1. CrSc₃O₆ [R3̄, No. 148]: r²SCAN+rVV10 (remark: the highest of several in any direction; with HSE06's ε∞) LO phonon frequency at Γ 763 cm^-1
2. LaPO4 [P21/c]: r²SCAN+D4 average volume per atom 12.7 Å^3/atom [experiment: volume = 12.79 Å³/atom (diffraction)]
3. CsCl-type thallium(I) chloride: LDA heat of formation -1.05 eV per atom [experiment: formation enthalpy = -48.6 kcal/mol (298 K)]
4. orthopyroxene-type manganese metagermanate: HSE06+D3 (remark: D3 may have made this false) average volume per atom 12.0 Å^3/atom [experiment: volume = 12.07 Å³/atom (diffraction)]
5. CuCdSe₂O₆ [P2₁/c, No. 14]: vdW-DF2 average volume per atom 15.7 Å^3/atom [experiment: volume = 14.13 Å³/atom (293 K, diffraction)]
6. Ta₄CaO₁₁ [P6₃22, No. 182]: HSEsol average volume per atom 12.6 Å^3/atom [experiment: volume = 12.84 Å³/atom (diffraction)]
7. ZnMn₂As₂ [P3̄m1, No. 164]: B3LYP spin moment at the Mn site 4.18 Bohr magnetons
8. Cu3Mg(OH)6Cl2 [P-3m1]: r²SCAN+D3 average volume per atom 10.5 Å^3/atom [experiment: volume = 10.88 Å³/atom (293 K, diffraction)]